DFT results

Calculations on MoSeTe (space group P6_3mc) (biaxially strained by +0.5% in the (0001) plane) with GW (G0W0@PBE) yield a theoretical E_g of 0.89 eV. Calculations on tetragonal rutile tin(IV) oxide (TiO2 (rutile) type input geometry) with PBEsol yield an E_f of -1.82 eV atom⁻¹. When SnO2 (P42/mnm) is measured, the formation enthalpy is -577.63 kJ/mol (tetragonal, 298 K). Calculations on ordered Ge0.25Si0.75O2 (space group Immm) (biaxially strained by -1.5% in the (001) plane) with PET-MAD-S 1.6 (machine-learned potential) yield an elastic strain energy of 9.693 meV per atom and a mean in-plane normal stress in the tension-positive convention of -13.15 GPa. Calculations on gallium monophosphide (space group R-3m) with GFN1-xTB (tight binding) yield an average volume per atom of 23.5 Å³ per atom. Experimentally, GaP (F-43m) has a volume of 20.24 Å³/atom (diffraction). With PBE, we obtain for LiGaAsCl (space group I212121) (remark: doubtful) an average volume per atom of 23.6 Å³ per atom. With PBE, we obtain for ordered PtGe0.25Si0.75 (space group R3m) a D_calc of 12.52 g/cm^3, a mean nearest-neighbour distance of 2.511 angstrom, a lattice parameter a of 7.038 angstrom, a unit-cell parameter c of 8.692 angstrom and an average distance from the Pt site to its 13 nearest neighbors of 2.975 angstrom. With PBEsol, we obtain for α-manganese monotelluride (biaxially strained by -1% in the (0001) plane) an average electron speed at the Fermi level of 3.012 10⁵ m/s and a largest on-site spin moment of 3.874 μB. Experiment gives unstrained MnTe (NiAs type, P63/mmc) an ordered moment of 5 μB (for Mn). Calculations on CoZnIrO4 (space group P4122) with r2SCAN yield a largest on-site spin moment of 2.710 μB. With MACE-MPA-0 (machine-learned potential), we obtain for germanium(IV) selenide (space group I-42d) an average volume per atom of 28.8 Å³ per atom. Calculations on ordered PdGe0.25Si0.75 (space group Pm) (biaxially strained by -1% in the (010) plane) with PBE yield an average volume per atom of 15.4 Å³ per atom. With PBEsol, we obtain for lanthanum disilicide (space group P4_132) a lowest Γ-point phonon frequency excluding acoustic modes (imaginary reported as negative) of 57.57 cm-1. With PBE+D3(BJ), we obtain for InGa3TeSe3 (space group P3m1) (biaxially strained by -0.8% in the (0001) plane) a hole effective mass m_h* harmonically averaged over directions of 0.172 m0. Calculations on InAlPAs (space group R3m) with PET-OMat-S (machine-learned potential) yield an E_f of -0.34 eV atom⁻¹. With r2SCAN, we obtain for LuPb2NbO6 (space group P4/mmm) (remark: doubtful) an average electron effective mass of 0.50 m0. Calculations on normal spinel magnesium gallium oxide (biaxially strained by +1% in the (001) plane) with PET-OMAD-S (machine-learned potential) yield an average volume per atom of 10.5 Å³ per atom. Calculations on ordered Ti0.5Hf0.5 (space group Pmm2) with r2SCAN yield a density of electronic states g(E) within roughly 0.2 eV on either side of the Fermi level of 0.783 states/eV per atom. Calculations on 6H-SiC (space group P63mc) (started as P63mc (form 2)) with LDA yield a total energy with respect to the P3m1 structure of -548.7 meV per atom. With PBE, we obtain for CrFePt2P2 (space group P-62m) an average volume per atom of 14.0 Å³ per atom. With PBEsol, we obtain for TiMoGe2Si2 (space group C2) (remark: doubtful: it includes the strain energy of another functional's geometry) an E_f of -0.45 eV atom⁻¹. Calculations on TaVWC2 (space group R3m) with PBEsol yield a density of electronic states g(E) within roughly 0.2 eV on either side of the Fermi level of 0.603 states/eV per atom, a Drude plasma energy ħω_p averaged over directions of 5.576 eV, a bare in-plane plasma frequency ω_p,ab of 5.068 eV, a Drude plasma energy ħω_p along the c axis of 6.474 eV, a mean ρ_0 × λ over crystal directions of 7.913 10⁻¹⁶ Ω m² and a basal-plane ρλ of 8.938 10⁻¹⁶ Ω m². With PBE, we obtain for Ti2Cr3Si (space group P6_3/mmc) an average volume per atom of 13.4 Å³ per atom. With MACE-MPA-0 (machine-learned potential), we obtain for CuZn4 (space group C2/m) (+3% uniaxial strain along [100]) an elastic strain energy of 3.298 meV per atom and a uniaxial stress σ (positive in tension) of 2.503 GPa. With r2SCAN, we obtain for In5NP3As (space group Imm2) a G_VRH of 34.57 GPa, an E_Hill of 89.84 GPa, a Poisson's ratio (Voigt–Reuss–Hill average) of 0.299, an empirical-model Hv of 5.220 GPa and a polycrystalline longitudinal sound velocity of 4.789 km/s. Calculations on CsAlSiO4 (space group P6_3) with SevenNet-l3i5 (machine-learned potential) yield a C44 of 43.29 GPa, a Poisson's ratio (Voigt–Reuss–Hill average) of 0.231, a polycrystalline longitudinal sound velocity of 5.910 km/s, a shear sound speed (polycrystalline) of 3.494 km/s and an elastic Debye temperature θ_D of 451.8 K.